Computed values

As measured, AlN (F-43m) has a smallest direct gap of 5.93 eV (film, spectroscopic ellipsometry). According to HSE, AlN [R3m] ([0001] axis strained by +1.6%, remaining dimensions unchanged) has a calculated smallest direct gap of 5.482 eV.
According to SCAN+rVV10, Pb2CdSnSe4 [R3m] ([0001] axis strained uniaxially by -1.6%) has a calculated smallest direct gap of 0.399 eV.
At the DSH level, Sr6S5Se [C2/m] (+2.25% biaxial strain in the (001) plane, other dimensions held) shows a calculated smallest direct gap of 4.755 eV.
At the DFT-LDA level, Ga2SiS [I-42d] ([100] axis strained uniaxially by -1%) shows a calculated smallest direct gap of 1.422 eV.
In the lab, unstrained ZnSe (zincblende, F-43m) shows a band gap of 2.7 eV (298 K). According to TASK, zinc blende ZnSe (+3.6% shear deformation between [110] and [001]) has a calculated smallest direct gap of 2.729 eV.
According to HSE, Mg2BeSe3 [Cc] (lattice fixed to that of Mg2BeS3) has a calculated smallest direct gap of 3.791 eV.
At the HSE06@PBE level, tetragonal LiInO2 shows a calculated smallest direct gap of 4.011 eV.
According to SCAN0, ordered Mg0.75Zn0.25O [C2/m] has a calculated smallest direct gap of 6.845 eV.
According to M06-SX, As2SSe2 [R-3m] has a calculated smallest direct gap of 1.144 eV.
At the HSE level, Al4P3As [R3m] (-1.5% biaxial strain in the (0001) plane, other dimensions held) shows a calculated smallest direct gap of 2.974 eV.
According to HSE, ordered In0.4Al0.6P0.6As0.4 [R3m] has a calculated smallest direct gap of 1.833 eV.
At the r²SCAN level, Ga2AlN2P [Imm2] (ε_biax = +1.5% in the (100) plane) shows a calculated smallest direct gap of 0.410 eV.
At the GGA-PBEsol level, KHO [Cmc21] shows a calculated smallest direct gap of 3.894 eV.
At the HSE level, Ga2AlP2As [P3m1] (ε_biax = +2.4% in the (0001) plane) shows a calculated smallest direct gap of 1.907 eV.
According to TASK, MgV2S6 [C2/m] (ε_biax = +1.5% in the (001) plane) has a calculated smallest direct gap of 1.205 eV.
At the B3PW91 level, ordered Mg0.2Hg0.8S0.2Te0.8 [I-4m2] (ε_biax = -1.5% in the (001) plane) shows a calculated smallest direct gap of 0.731 eV.